Calculated properties

| compound | space group | experimental value | theory | atomic volume [Å3/atom] |
|---|---|---|---|---|
| Mg3Ir2H4 | Cmmm | - | PBEsol | 10.7 |
| NaMg4AlP4 | C2/m | - | r2SCAN | 19.9 |
| NaW2O2Br6 | Immm | - | optB86b-vdW | 23.4 |
| ThSiO4 | P2_1/c | volume 12.38 Å³/atom (diffraction) | r2SCAN | 12.4 |
| Ba3Pt2Bi3 | Cm | - | r2SCAN | 35.1 |
| Pt3Ga5As | I-4m2 | - | PBEsol | 17.6 |
| GeS | Cmcm | GeS (Pnma): volume 20.48 Å³/atom (diffraction) | r2SCAN+rVV10 | 20.1 |
| LiAsTe2 | Cc | - | r2SCAN | 27.9 |
| NaBeSi2P | P3m1 | - | r2SCAN | 18.2 |
| orthorhombic SiSe2 | Ibam | volume 28.28 Å³/atom (diffraction) | r2SCAN+rVV10 | 28.0 |
| Zr2CTe | P63/mmc | - | r2SCAN | 18.2 |
| Li3AlSb2 | Ibam | - | r2SCAN+rVV10 | 21.6 |